DFT results

Rh4Ni [I4/m, tetragonal] by v2-sregTM => DOS near EF (about ±0.2 eV) 1.510 states/eV per atom
MgTe [P42/mnm], at 1.5 GPa by PET-MAD-S 1.6 (machine-learned potential) => atomic volume 33.8 Å³/atom [observed: MgTe (P63mc) at ambient pressure: volume = 32.42 Å³/atom (diffraction)]
Ba4AsBrCl4 [Cm, monoclinic] by optB86b-vdW (remark: doubtful) => hole eff. mass (directional harmonic avg.) 0.859 m₀
Ba2BiTaO6 [C2/m, monoclinic], +2% axial strain in the [001] direction by GGA-PBEsol => total (electronic + ionic) dielectric constant 92.5
PbSi3CGe3 [Pmm2], +3.6% biaxial strain in the (100) plane by HSE (remark: without LO-TO splitting) => highest-frequency Γ mode without LO–TO splitting 694 cm-1
Au3NbSe3Te [R3m, rhombohedral] by HSE => calculated min. direct gap 2.074 eV
Ba2ScAuO6 [Fm-3m] by PET-MAD-S 1.6+D3(BJ) (machine-learned potential) => polycrystalline longitudinal elastic wave velocity vl 5.937 km/s, polycrystalline transverse sound velocity 3.463 km/s, ΘD (elastic) 477.9 K
low-cristobalite AlPO4 [C2221] by r²SCAN+D3(BJ)-ATM => ε∞ (isotropic average) 2.203, long-wavelength index of refraction (isotropic average) 1.484 [observed: AlPO4 (P3221): electronic permittivity = 2.35 (along c, optical value quoted from Weber's handbook); AlPO4 (berlinite, hexagonal, P3121): refractive index = 1.529 (at 589 nm)]
BaZnCuSi [R3m, rhombohedral] by GGA-PBEsol => electron-phonon resistivity at 300 K 52.0 μΩ cm
InN [P-6m2, hexagonal] by r²SCAN => DOS near EF (about ±0.2 eV) 0.100 states/eV per atom
SiO2 [P6_322, hexagonal], +1.6% axial strain in the [0001] direction by HSE => cell length a 5.047 Å, unit cell dimension c 8.692 Å, D_calc 2.082 g/cc, mean nearest-neighbour distance 1.611 Å, shortest O–neighbor distance in the first coordination shell 1.611 Å, longest O–neighbour distance in the first coordination sphere 1.613 Å [observed: unstrained SiO2 (hexagonal quartz-like): density = 2.65 g/cm³; unstrained SiO2 (β-tridymite (intermediate), P6322): a = 5.01 Å]
RbCaH2F [P4/mmm, tetragonal] by r²SCAN => E_f -1.57 eV/atom
ordered Mg0.6Zn0.2Cd0.2 [Imm2, orthorhombic], 0.5 GPa by rMS-RPBEl => atomic volume 21.2 Å³/atom
wurtzite GaN, +2% equibiaxial strain in (11-20) by PET-MAD-S 1.6 (machine-learned potential) => strain energy Es 10.95 meV per atom, direction-averaged in-plane stress σip (positive for tension) 7.562 GPa
AgLaF4 [P4/mmm, tetragonal] by DFT-LDA => single-crystal elastic constant C33 109.1 GPa, single-crystal elastic constant C44 15.04 GPa, Poisson's ratio (Voigt–Reuss–Hill average) 0.375, polycrystalline longitudinal elastic wave velocity vl 4.500 km/s, polycrystalline transverse sound velocity 2.010 km/s, ΘD (elastic) 274.6 K
ZrMo2SiC4 [P3m1], +1% biaxial strain in the (10-10) plane, other dimensions held by GGA-PBEsol => calculated Eg 0.00 eV
TiRh2Sn [Fmmm, orthorhombic] by MS0 => DOS near EF (about ±0.4 eV) 0.405 states/eV per atom
CuSnAsSe [R3m, rhombohedral] by r²SCAN => D_calc 5.731 g/cc, mean nearest-neighbour distance 2.446 Å, cell length a 4.105 Å, unit cell dimension c 20.03 Å, average of the 4 shortest interatomic distances from the Sn site 2.625 Å
Sr2MnO2Cl2 [I4/mmm, tetragonal] by HSE (remark: doubtful: it includes the strain energy of another functional's geometry) => E_f -2.48 eV/atom
BeZnGe2As4 [I-4, tetragonal] by HSE (remark: without LO-TO splitting) => highest-frequency Γ mode without LO–TO splitting 516 cm-1
In2Ga3As4Sb [R3m, rhombohedral], -2% equibiaxial strain in (0001) by GGA-PBEsol => strain energy Es 8.104 meV per atom, direction-averaged in-plane stress σip (positive for tension) -2.533 GPa
CsRbAu2O4 [Amm2, orthorhombic], 3 GPa by optPBE-vdW (remark: doubtful: it relaxed to a cell whose proportions differ from the given one's by over 8%) => atomic volume 20.2 Å³/atom
Pd2CuZn [P4mm, tetragonal] by GGA-PBEsol => lowest q = 0 optical phonon frequency ν_opt (minus sign if imaginary) 125.9 cm-1
ordered Hf0.5Ti0.5B2 [P6/mmm, hexagonal], superlattice with a 1 + 1 repeat by r²SCAN (remark: doubtful: two programs disagree under PBEsol) => basal-plane resistivity due to electron-phonon scattering at 300 K 5.297 μΩ cm, ρc (phonon-limited, 300 K) 7.695 μΩ cm, e-ph coupling constant 0.121
SrCaAu2Zn [Imm2, orthorhombic] by r²SCAN => E_f -0.66 eV/atom
Sc3RhNi2 [P4/mmm, tetragonal] by HSE12s => DOS near EF (about ±0.2 eV) 0.450 states/eV per atom
Cs2NaCdF6 [Fm-3m] by AM05 => lowest q = 0 optical phonon frequency ν_opt (minus sign if imaginary) 52.56 cm-1
As2SSe2 [C2/m] by rVV10 => lowest q = 0 optical phonon frequency ν_opt (minus sign if imaginary) 46.41 cm-1
Sc3Al2GaN6 [P3m1, trigonal] by vdW-DF2 => calculated min. direct gap 2.882 eV
Ba2Rh2Ga [R-3m, rhombohedral] by SevenNet-0 (machine-learned potential) => E_f -0.60 eV/atom
ScNbO4 [C2/m, monoclinic], +2.4% equibiaxial strain in (001) by MACE-MPA-0 (machine-learned potential) => lowest q = 0 optical phonon frequency ν_opt (minus sign if imaginary) -42.02 cm-1
MgSiAsP [I2_12_12_1, orthorhombic] by WC => E_f -0.35 eV/atom